DFT results

compound & space group & functional & remark & volume [Å^3/atom] & measured \\
\hline
Sc$_{2}$Ni$_{2}$Sn & P4/mbm & PBE & - & 17.2 & volume 17.00 Å³/atom (diffraction) \\
HfZrSe$_{2}$Te$_{2}$ & P2/m & rVV10 & - & 28.9 & - \\
titania & Pnma & MACE-MPA-0+D3(BJ) (machine-learned potential) & doubtful & 17.1 & TiO2 (P42/mnm): volume 10.41 Å³/atom (diffraction) \\
rock-salt LiCl & Fm-3m & MACE-MPA-0 (machine-learned potential) & - & 17.4 & volume 17.00 Å³/atom (diffraction) \\
FeSeS & Pmn21 & MACE-MPA-0 (machine-learned potential) & - & 14.8 & - \\
IrCoSi$_{2}$ & P2$_{1}$ & PBEsol & - & 12.0 & - \\
AgInSn & Cm & PET-OMat-S (machine-learned potential) & - & 24.0 & - \\
Cu3Cd3P4 & P-43m & SevenNet-0 (machine-learned potential) & - & 19.0 & - \\
NiCuAl2 & P4/mmm & PBE & - & 12.7 & - \\
LiBSe$_{2}$ & P3m1 & PET-MAD-S 1.6 (machine-learned potential) & - & 18.4 & - \\
PbB$_{2}$C$_{2}$ & I4/mcm & SevenNet-0 (machine-learned potential) & - & 12.7 & - \\
Sr$_{4}$Te$_{3}$Se & Pm$\bar{3}$m & PBEsol & - & 34.7 & - \\
In$_{3}$PAsSb & Imm2 & PBEsol & - & 29.2 & - \\
Al$_{3}$In$_{3}$Ga$_{2}$P$_{2}$As$_{6}$ & Pm & PBE & - & 25.4 & - \\
Mg2Hg & Pnma & PBEsol & - & 20.7 & volume 21.05 Å³/atom (diffraction) \\
CdZn$_{2}$O$_{3}$ & P3m1 & PBE & - & 13.8 & - \\